[vdW-DF3-opt2] monazite LaO₄P: formation enthalpy = -3.21 eV/atom; vs experiment: formation enthalpy -1994 kJ/mol (powder, 298 K, oxide melt solution calorimetry)
[vdW-DF-cx] rock-salt CaSe: formation enthalpy = -2.10 eV/atom; vs experiment: formation enthalpy -1.91 eV/atom (298 K)
[LDA] CeB4 [P4/mbm]: formation enthalpy = -0.62 eV/atom
[BEEF-vdW] uvarovite (Ca₃Cr₂O₁₂Si₃): formation enthalpy = -2.81 eV/atom; vs experiment: formation enthalpy -6034.6 kJ/mol (uvarovite, 298 K)
[r²SCAN+rVV10] N₆Sr [No. 70]: formation enthalpy = -0.29 eV/atom; vs experiment: formation enthalpy 7.2 kJ/mol (298 K)
[optB86b-vdW] D022 Al₃V: formation enthalpy = -0.28 eV/atom; vs experiment: formation enthalpy -111 kJ/mol (at 298 K, by calorimetry)
[SCAN] antifluorite Li₂Te [No. 225]: formation enthalpy = -1.16 eV/atom; vs experiment: formation enthalpy -85 kcal/mol, or -1.23 eV/atom (298 K)
[r²SCANh] defect chalcopyrite HgIn₂Se₄: formation enthalpy = -0.63 eV/atom
[vdW-DF-cx] ZrGeTe4 [Cmc21]: formation enthalpy = -0.53 eV/atom
[r²SCAN+D4] half-Heusler HfPdSn: formation enthalpy = -0.78 eV/atom
[r2SCAN] ordered In₀.₅Al₀.₅P [No. 122]: formation enthalpy = -0.56 eV/atom
[revPBE] CaTa2O6 [Pnma]: formation enthalpy = -2.86 eV/atom
[RPBE] RbTbSe2 [R-3m]: formation enthalpy = -1.69 eV/atom
[vdW-DF3-opt2] TiB [Pnma]: formation enthalpy = -0.86 eV/atom; vs experiment: formation enthalpy -160.2 kJ/mol (orthorhombic, 298 K)
[PBE+U] CdCl2-type Cl₂Ni: formation enthalpy = -1.04 eV/atom; vs experiment: formation enthalpy -305.3 kJ/mol (298 K)
[LDA] tetragonal Na3SbS4 [P-421c]: formation enthalpy = -0.79 eV/atom